Simulation summary

Cs4InNbBr12 [R-3m] by DFT-PBE => formation energy -1.4 eV per atom
Ta4Pb4C5Ge3 [P3m1] by rev-vdW-DF2 => density 9.585 g/cm³, mean distance to the nearest neighbour 2.328 Å, lattice constant a 3.624 Å, lattice constant c 27.88 Å, mean distance from the Ta site to its 4 nearest neighbours 2.322 Å
trigonal ordered In0.25Ga0.75N [P3m1, trigonal] by hybrid DFT (HSE06) => calculated band gap 1.9 eV; vs lab value: In0.25Ga0.75N (alloy, P63mc): band gap 2.55 eV (film, 105 nm, 295 K, optical transmission)
trigonal TiW3C2N2 [P3m1, trigonal], +1.6% [1-100] uniaxial strain by DFT-PBE => density of states within about 0.2 eV of the Fermi level 0.358 states/eV per atom
Co5Ag2Cu [P3m1], -2.25% biaxial strain in the (0001) plane by DFT-PBEsol => lattice constant a 2.525 Å, lattice constant c 17.15 Å, density 10.06 g/cm³, mean distance to the nearest neighbour 2.458 Å, shortest distance from Co to its first shell of neighbours 2.392 Å, longest distance from Co to its first shell of neighbours 2.755 Å
orthorhombic ordered Na0.5Li0.5AlO2 [C222_1, orthorhombic] by DFT-PBE => hole mass (harmonic mean over directions) 2.701 m_e
CsCl-type LuHg by DFT-PBE => elastic Debye temperature 172.3 K
tetragonal HfGeO4 [P-4m2, tetragonal] by MACE-MPA-0 (machine-learned potential) (remark: without LO-TO splitting) => highest zone-center phonon 708 cm⁻¹